Calculated properties

When NiAl₃ (nickel trialuminide) (space group C2/m) (uniaxial strain ε = +2% along [100]) is calculated with HSE06 (remark: doubtful: it relaxed to a cell whose proportions differ from the given one's by over 8%), the calculated band-gap energy is 0.00 eV. Experiment gives unstrained NiAl3 (Pnma) a band gap of 0 eV (metallic, no gap).
We ran r2SCAN on SrZnO₂ (strontium zincate) (space group Cmcm) and found that its calculated band-gap energy is 2.67 eV. As measured, SrZnO2 (Pnma) has a band gap of 3.95 eV (nanostructure, optical absorption edge).
When TiNb₃C₃ (space group R3m) is calculated with r2SCAN, the formation energy from the elements is -0.71 eV per atom.
We ran RPA@r2SCAN on CaAl₂As₂ (space group R-3m) and found that its formation energy from the elements is -0.83 eV per atom.
We ran PBEsol on Ta₃Pd (space group Cmmm) (remark: without LO-TO splitting) and found that its top zone-centre optical mode is 186 cm-1.
When TaRu2Al (space group Fm-3m) (on the lattice of TaCo2Al) is calculated with r2SCAN (remark: without LO-TO splitting), the top zone-centre optical mode is 372 cm-1.
When HfZrSi₂O₈ (space group I-4m2) is calculated with PBEsol, the cell volume per atom is 10.8 Å3/atom.
We ran revTPSS on SnGeO₂ (space group P4mm) and found that its calculated band-gap energy is 0.54 eV.
When MgBeGe₂P₄ (space group I-4) ((110)-plane biaxial strain: +2%, cell clamped out of plane) is calculated with HSE06 (remark: without LO-TO splitting), the top zone-centre optical mode is 501 cm-1.
When Na2YBiTe3Se (space group Pm) is calculated with HSE06, the mean separation ⟨d⟩ between selenium and its 6 closest neighbors is 3.047 Å and the mean separation ⟨d⟩ between tellurium and its 6 closest neighbors is 3.176 Å.
When LaPdIrGe₂ (space group I-4m2) is calculated with HSE06, the DOS within ~0.2 eV of EF is 0.614 states/eV per atom.
When MnBeZn₂O₄ (space group I-42m) (uniaxial strain ε = -1.6% along [110]) is calculated with CAM-B3LYP, the calculated band-gap energy is 5.50 eV.